Computed values

Hg in Fm-3m, no spin by r2SCAN+rVV10 → volume 25 Å³/atom; vs experiment: Hg (P21/c): volume 45.13 Å³/atom (diffraction)